formula; symmetry; system; lab value; method; remark; result
tetragonal Ti2MoRu; #123; -; -; r²SCAN; -; V/N 15.0 Å³ per atom
rutile-type RhO2; -; -; -; GGA-PBEsol; -; product of resistivity and electron mean free path along the c direction 12.26 10⁻¹⁶ Ω m²
Rb3LiI4; Pm-3m; -; -; GGA-PBEsol; -; average electron effective mass 0.39 m₀
zinc-blende BeS; #216; -; -; PET-OMAD-S (machine-learned potential); -; "mean phonon thermal conductivity κph at a temperature of 300 K 202.3 W m⁻¹ K⁻¹; κl,avg (300 K, no isotope scattering) 224.5 W m⁻¹ K⁻¹"
trigonal ordered Sc0.5Ga0.5N; #156; -; -; LDA; -; average electron effective mass 0.27 m₀
L12 AgPt3; -; -; -; revTPSS; doubtful: it includes the strain energy of another functional's geometry; formation enthalpy 0.02 eV per atom
tetragonal NbP; #109; -; C44 = 109 GPa (tetragonal non-centrosymmetric, single crystal, 77 K, ultrasound pulse-echo); GGA-PBEsol; -; "second-order elastic constant C44 113.9 GPa; Poisson's ratio from the Hill-averaged bulk and shear moduli 0.259; polycrystalline P-wave velocity 7.368 km/s; polycrystalline transverse sound velocity 4.205 km/s; Debye temperature ΘD from the average sound velocity 557.6 K"
rock-salt ScSb; -; -; -; GGA-PBE; -; "mean density of states in a window of roughly ±0.2 eV centred on EF 0.180 states/eV per atom; Fermi-surface average of vF 6.581 10⁵ m/s"
cubic ReO3; -; -2.4% biaxial strain in the (001) plane; unstrained ReO3 (Pm-3m): volume = 13.02 Å³/atom (diffraction); GGA-PBE; -; V/N 12.9 Å³ per atom
bcc Mo; -; at 7.5 GPa; Mo (bcc, Im-3m) at ambient pressure: bulk modulus = 261 GPa; PET-OMAD-S (machine-learned potential); -; K0 288 GPa
trigonal TiMoN; #156; -; -; r²SCAN; -; room-temperature resistivity 19.7 μΩ cm
tetragonal ZrS; #129; -; -; r²SCAN; -; "mean density of states in a window of roughly ±0.2 eV centred on EF 0.632 states/eV per atom; Fermi-surface average of vF 5.006 10⁵ m/s"
hexagonal SrPd5; #191; -; -; r²SCAN; -; product of resistivity and electron mean free path along the c direction 7.163 10⁻¹⁶ Ω m²
tetragonal B2PSb; #115; at 8 GPa; -; GGA-PBEsol; -; average electron effective mass 0.30 m₀
tetragonal AlBN2; #115; -; -; LDA; -; calculated energy band gap 2.96 eV
3C-SiC; F-43m; +2% uniaxial strain along [001]; -; GGA-PBE; -; "strain-induced change in total energy 4.224 meV/atom; uniaxial stress σ (positive in tension) 6.594 GPa"